DFT results

* Mo3Ni2N [P4_132]: vdW-DF3-opt1 (remark: doubtful: the average over energy may be far from the value at the Fermi level itself, and can even change the other way) N(E) within ~0.4 eV of EF 0.640 states/eV per atom
* Zr2TiSn [P4/mmm], substitutional Hf on the Zr site, 1 in 16: HSE12 N(E) within ~0.4 eV of EF 0.771 states/eV per atom
* PdAu5In2 [Pbam]: r2SCAN meta-GGA N(E) within ~0.4 eV of EF 0.347 states/eV per atom
* Nb2WGe2 [P4/mbm]: DFT (PBEsol) N(E) within ~0.4 eV of EF 0.616 states/eV per atom, isotropic shear modulus μ (Hill approximation) 105.2 GPa, Hill-averaged Young's modulus 270.5 GPa, elastic modulus C11 343.5 GPa, elastic modulus C12 164.4 GPa, elastic modulus C13 152.8 GPa
* HfZr6In [P4/mmm]: r²SCAN+SOC N(E) within ~0.4 eV of EF 1.137 states/eV per atom
* ordered Sc2Sn0.5Ge0.5O2 [Cmmm]: r2SCAN meta-GGA N(E) within ~0.4 eV of EF 0.178 states/eV per atom
* Hf5Ta2C7 [P-1], neutral B interstitial defect, 28-atom cell: HSE12s N(E) within ~0.4 eV of EF 0.188 states/eV per atom
* Fe3Pt4Cu [P4/mmm], substitutional Mn on the Fe site (site 2 of 2), 16.7% Mn: rMS-RPBEl N(E) within ~0.4 eV of EF 0.735 states/eV per atom, spin polarization ratio near the Fermi energy -17.27 %, net spin magnetization integrated over the cell 20.89 μB, largest atomic spin magnetic moment 3.608 μB
* TaTi5O12 [C2/m]: GFN1-xTB (tight binding) N(E) within ~0.4 eV of EF 0.610 states/eV per atom
* ordered AlTe0.5S0.5 [P4/mmm]: r2SCAN meta-GGA N(E) within ~0.4 eV of EF 0.329 states/eV per atom, AlTe–AlS mixing energy (Fm-3m endmembers as reference) 105.0 meV/atom
* Pt2PdAl [Fmmm], neutral Pt vacancy (12-fold site), 32-atom cell: MVS N(E) within ~0.4 eV of EF 0.524 states/eV per atom
* SrLaCu2Ga12 [I4/mmm]: BEEF-vdW N(E) within ~0.4 eV of EF 0.265 states/eV per atom
* scandium monotelluride [P6_3/mmc], substitutional Sn on the Sc site, 6.25% Sn: DFT (PBEsol) N(E) within ~0.4 eV of EF 0.605 states/eV per atom
* MgPtSn [P-62m], Al substituting for Pt (next to 3 Mg and 6 Sn), 1 in 9: M06-SX N(E) within ~0.4 eV of EF 0.238 states/eV per atom
* CuRh2O4 [I4_1/amd]: BEEF-vdW N(E) within ~0.4 eV of EF 0.859 states/eV per atom, spin polarization ratio near the Fermi energy -23.80 %, largest atomic spin magnetic moment 0.275 μB; vs lab value: ordered moment = 0.56 μB (tetragonally distorted spinel, powder, for Cu, 4 K, neutron scattering)
* Ba2NbSnO6 [Fm-3m]: MS2 N(E) within ~0.4 eV of EF 0.190 states/eV per atom
* V5Se4 [I4/m]: r²SCAN+SOC N(E) within ~0.4 eV of EF 0.713 states/eV per atom
* YZrGe [I4/mmm], Al substituting for Ge, 1 in 10: HSE06 hybrid DFT N(E) within ~0.4 eV of EF 0.858 states/eV per atom
* Ti3Se5 [P-1], substitutional I on the Se site (site 3 of 5), 1 in 20: DFT (PBEsol) N(E) within ~0.4 eV of EF 0.599 states/eV per atom
* CrRhNi6 [P-6m2]: HSE06 hybrid DFT N(E) within ~0.4 eV of EF 0.334 states/eV per atom, spin polarization ratio near the Fermi energy -11.33 %, largest atomic spin magnetic moment 3.640 μB
* NbMo3S8 [Cm]: r2SCAN meta-GGA N(E) within ~0.4 eV of EF 0.280 states/eV per atom
* Au3CuIn2Sn6 [P-3m1]: r2SCAN meta-GGA N(E) within ~0.4 eV of EF 0.387 states/eV per atom
* Si6C5Ge [Pm], neutral C vacancy (site 4 of 5), 24-atom cell: r2SCAN meta-GGA N(E) within ~0.4 eV of EF 0.108 states/eV per atom
* MgLa2Sn9 [P4/mmm], neutral Sn vacancy (site 1 of 4), 24-atom cell: DFT (PBEsol) (remark: doubtful) N(E) within ~0.4 eV of EF 0.565 states/eV per atom
* ordered Hf0.25Zr0.5Ti0.25Se2 [C2/m]: rev-vdW-DF2 N(E) within ~0.4 eV of EF 0.199 states/eV per atom, Hf3TiSe8–Zr3TiSe8 mixing energy (R-3m endmembers as reference) 0.304 meV/atom
* D019 Ti3Sn [P63/mmc], Ga substituting for Sn, 1 in 6: AM05 N(E) within ~0.4 eV of EF 1.188 states/eV per atom
* Ca2PtAu [Fm-3m]: DFT-LDA N(E) within ~0.4 eV of EF 0.455 states/eV per atom
* ScAg3Al2 [P63/mmc]: AM05 N(E) within ~0.4 eV of EF 0.441 states/eV per atom
* FeRh4Co [Pmmm]: r2SCAN meta-GGA N(E) within ~0.4 eV of EF 1.087 states/eV per atom, spin polarization ratio near the Fermi energy -1.43 %, largest atomic spin magnetic moment 3.228 μB
* NiAs-type IrSn [P6_3/mmc], substitutional Bi on the Ir site, 16.7% Bi: DFT-LDA N(E) within ~0.4 eV of EF 0.529 states/eV per atom
* LaAu2Zn2 [I4/mmm]: r2SCAN meta-GGA N(E) within ~0.4 eV of EF 0.527 states/eV per atom
* HfRh4Zn2Si [P4/mmm], substitutional As on the Si site, 1 in 4: DFT (PBEsol) N(E) within ~0.4 eV of EF 0.271 states/eV per atom